Calculated properties

D022 NbAl3 (I4/mmm) | DFT (PBEsol) | lattice constant a: 3.823 angstrom | unit cell dimension c: 8.567 angstrom | density: 4.611 g/cc | average nearest-neighbor distance: 2.703 angstrom; vs experimental value: a = 3.845, c = 8.601 Å (diffraction); NbAl3 (DO22, I4/mmm): density = 4.5 g/cm³ (approximate)
fluorite-type PtAl2 (Fm-3m) | DFT (PBEsol) | lattice constant a: 5.897 angstrom | density: 8.067 g/cc | average nearest-neighbor distance: 2.553 angstrom | shortest bond length from Pt to its first coordination sphere: 2.553 angstrom | distance from Pt to its farthest first-shell neighbor: 2.553 angstrom; vs experimental value: a = 5.92 Å (cF12), density = 7.963 g/cm³ (X-ray)
cubic BaF$_{2}$ | DFT (PBEsol) | lattice constant a: 6.131 angstrom | density: 5.054 g/cc | average nearest-neighbor distance: 2.655 angstrom | average bond length from F to its 4 closest atoms: 2.655 angstrom; vs experimental value: a = 6.2 Å (298 K), density = 4.88 g/cm³ (fluorite, single crystal, theoretical (X-ray) density)
2H-CuInO2 (P63/mmc) | DFT (PBEsol) | lattice constant a: 3.310 angstrom | unit cell dimension c: 11.54 angstrom | density: 6.380 g/cc | average nearest-neighbor distance: 1.915 angstrom
O3-NaCoO$_{2}$, at 10 GPa | DFT (PBEsol) | lattice constant a: 2.846 angstrom | unit cell dimension c: 14.96 angstrom | density: 5.406 g/cc | average nearest-neighbor distance: 1.989 angstrom | shortest bond length from Co to its first coordination sphere: 1.903 angstrom | distance from Co to its farthest first-shell neighbor: 1.903 angstrom; vs experimental value: NaCoO2 (rhombohedral, ABCABC oxygen packing, R-3m) at ambient pressure: a = 2.88, c = 15.58 Å (powder)
alpha-BeSO$_{4}$, +2.4% biaxial strain in the (001) plane | DFT (PBEsol) | lattice constant a: 4.636 angstrom | unit cell dimension c: 6.840 angstrom | density: 2.373 g/cc | average nearest-neighbor distance: 1.506 angstrom | shortest bond length from O to its first coordination sphere: 1.482 angstrom | distance from O to its farthest first-shell neighbor: 1.626 angstrom; vs experimental value: unstrained BeSO4 (I-4): a = 4.49, c = 6.9 Å (diffraction), density = 2.54 g/cm³ (298 K, X-ray density, ambient temperature, crystallographic)
cubic Cs$_{2}$AgBiBr$_{6}$ | r2SCAN meta-GGA | lattice constant a: 11.34 angstrom | density: 4.838 g/cc | average nearest-neighbor distance: 3.056 angstrom; vs experimental value: a = 11.27 Å (cubic double perovskite, single crystal, single-crystal X-ray diffraction)
ScAlN2 (R-3m), -1.6% biaxial strain in the (0001) plane | DFT (PBEsol) | lattice constant a: 2.985 angstrom | unit cell dimension c: 14.79 angstrom | density: 4.366 g/cc | average nearest-neighbor distance: 2.091 angstrom | shortest bond length from Sc to its first coordination sphere: 2.178 angstrom | distance from Sc to its farthest first-shell neighbor: 2.178 angstrom
CuAu-type In$_{0.5}$Ga$_{0.5}$P | DFT (PBEsol) | lattice constant a: 3.987 angstrom | unit cell dimension c: 5.684 angstrom | density: 4.531 g/cc | average nearest-neighbor distance: 2.415 angstrom
tetragonal KLiTe (P4/nmm) | DFT (PBEsol) | lattice constant a: 4.777 angstrom | unit cell dimension c: 7.654 angstrom | density: 3.301 g/cc | average nearest-neighbor distance: 3.058 angstrom | average bond length from Te to its 4 closest atoms: 2.834 angstrom; vs experimental value: a = 4.839, c = 7.717 Å (diffraction)
cubic AlP, -1% uniaxial strain along [111] | DFT (PBEsol) | lattice constant a: 5.466 angstrom | density: 2.357 g/cc | average nearest-neighbor distance: 2.360 angstrom | shortest bond length from Al to its first coordination sphere: 2.360 angstrom | distance from Al to its farthest first-shell neighbor: 2.369 angstrom | strain averaged over the two transverse directions: 0.226 %; vs experimental value: unstrained AlP (cubic, F-43m): a = 5.431 Å, density = 2.4 g/cm³ (300 K)
rock salt BaSe (Fm$\bar{3}$m), at 6 GPa | DFT (PBEsol) | lattice constant a: 6.304 angstrom | density: 5.735 g/cc | average nearest-neighbor distance: 3.152 angstrom | shortest bond length from Se to its first coordination sphere: 3.152 angstrom | distance from Se to its farthest first-shell neighbor: 3.152 angstrom | relative volume variation: -10.86 %; vs experimental value: BaSe (Fm-3m) at ambient pressure: a = 6.59 Å (powder, X-ray diffraction); BaSe (cubic, Fm-3m) at ambient pressure: density = 5.02 g/cm³ (298 K)
BeZnSeTe (P3m1), +1.5% biaxial strain in the (0001) plane | DFT (PBEsol) | lattice constant a: 4.025 angstrom | unit cell dimension c: 6.484 angstrom | density: 5.128 g/cc | average nearest-neighbor distance: 2.346 angstrom | shortest bond length from Be to its first coordination sphere: 2.228 angstrom | distance from Be to its farthest first-shell neighbor: 2.461 angstrom
B2 MgAg (Pm-3m) | DFT (PBEsol) | lattice constant a: 3.284 angstrom | density: 6.197 g/cc | average nearest-neighbor distance: 2.844 angstrom | shortest bond length from Ag to its first coordination sphere: 2.844 angstrom | distance from Ag to its farthest first-shell neighbor: 2.844 angstrom; vs experimental value: a = 3.31 Å (β', powder, 295 K, slightly Ag-rich, 17.34 wt% Mg, X-ray diffraction), density = 6.042 g/cm³ (single crystal, 298 K)
MnP-type PtSi | DFT (PBEsol) | lattice constant a: 5.580 angstrom | unit-cell parameter b: 3.603 angstrom | unit cell dimension c: 5.925 angstrom | density: 12.44 g/cc | average nearest-neighbor distance: 2.423 angstrom; vs experimental value: a = 5.577, b = 3.587, c = 5.916 Å (diffraction, on the paper's own axes), density = 12.4 g/cm³ (MnP type)
rhombohedral ordered Mg$_{0.5}$Zn$_{0.5}$Se (R$\bar{3}$m) | r2SCAN meta-GGA | lattice constant a: 3.817 angstrom | unit cell dimension c: 18.67 angstrom | density: 5.237 g/cc | average nearest-neighbor distance: 2.684 angstrom | shortest bond length from Se to its first coordination sphere: 2.669 angstrom | distance from Se to its farthest first-shell neighbor: 2.726 angstrom